First-principles data

Cs2AgBiBr6 (space group Fm-3m) by r2SCAN -> volume 36.5 Å³/atom
TiPd3Zn2 (space group P4/mmm) by r2SCAN+D3(BJ) -> formation energy -0.61 eV/atom
Mn2CoGe (space group F-43m), +1.5% shear strain between [110] and [001] by r2SCAN (remark: doubtful: the run may have ended in a false, metastable or unconverged electronic or spin state) -> mean distance to the nearest neighbour 2.552 Å, shortest distance from Co to its first shell of neighbours 2.545 Å, longest distance from Co to its first shell of neighbours 2.610 Å
Ca2SeF2 (space group I4/mmm) by r2SCAN -> density 3.726 g/cm³, mean distance to the nearest neighbour 2.491 Å, lattice constant a 3.792 Å, lattice constant c 12.22 Å, mean distance from the Ca site to its 4 nearest neighbours 2.318 Å
AlB2-type yttrium disilicide, +3.6% uniaxial strain along [1-100], other dimensions held by LDA -> lowest optical phonon at the zone centre (negative if imaginary) 144.7 cm⁻¹
Y2Zn6Mg (space group P-3m1) by PET-MAD-S 1.6 (machine-learned potential) -> volume 18.7 Å³/atom
Ti4IrRh (space group P4/mmm) by LDA -> density of states within about 0.2 eV of the Fermi level 0.408 states/eV per atom
Mg2ZnO3 (space group Immm), -0.8% uniaxial strain along [001] by r2SCAN -> volume 9.4 Å³/atom
Sc2Al3 (space group P4/m) by r2SCAN-L -> volume 18.4 Å³/atom
HgCd4SeTe4 (space group R3m), -0.75% biaxial strain in the (0001) plane by LDA -> energy relative to the unstrained cell 0.920 meV/atom, mean in-plane stress, positive in tension -0.610 GPa
Pt4Ni6LiAu (space group I4/mmm), on the lattice of Pt4Pd6LiAu by PBEsol -> magnetic moment 0.43 μB/atom
Cd2HgSTe2 (space group Cm) by PET-OMAD-S (machine-learned potential) -> bulk modulus 45 GPa
TaNiAl (space group Imma) by PET-OMat-S (machine-learned potential) -> lowest optical phonon at the zone centre (negative if imaginary) 72.12 cm⁻¹
BaSr2Tl3S3Cl3 (space group Cm), -2% biaxial strain in the (001) plane by PBEsol -> static dielectric constant 10.2
AlBr2I (space group Cmcm) by PBEsol -> volume 31.0 Å³/atom
ordered CdS0.75Te0.25 (space group Cm), -0.5% uniaxial strain along [100] by HSE06 (remark: without LO-TO splitting) -> highest zone-center phonon 279 cm-1
HgZn2Te3 (space group Imm2) by Stillinger-Weber (force field) -> lowest optical phonon at the zone centre (negative if imaginary) 54.12 cm⁻¹
MnFeB2 (space group Amm2), +3% biaxial strain in the (001) plane by HSE06 -> magnetic moment 1.32 μB/atom [experiment: unstrained MnFeB2 (alloy, Pnma): saturation moment per atom = 0.6816 μB (magnetometry)]
Mg2SiO4 (space group Cmc21) by HSE06 -> volume 8.6 Å³/atom [experiment: Mg2SiO4 (Pnma): volume = 10.37 Å³/atom (295 K, diffraction)]
LaCuGaAl2 (space group Imm2) by PBEsol -> longitudinal speed of sound in a polycrystal 5.289 km/s, transverse speed of sound in a polycrystal 3.085 km/s, elastic Debye temperature 382.1 K
BaAgSn (space group P63/mmc) by r2SCAN+SOC -> bulk modulus 39 GPa
InGa4PAs4 (space group R3m), at 1 GPa by PET-OMat-S+D3(BJ) (machine-learned potential) -> lowest optical phonon at the zone centre (negative if imaginary) 31.21 cm⁻¹
B2 rhodium aluminide by PBEsol -> density of states within about 0.2 eV of the Fermi level 0.282 states/eV per atom, mean Fermi velocity 5.014 10⁵ m/s
Mg2ZnAs2 (space group P3m1), -1.5% biaxial strain in the (0001) plane by r2SCAN -> energy relative to the unstrained cell 4.542 meV/atom, mean in-plane stress, positive in tension -2.466 GPa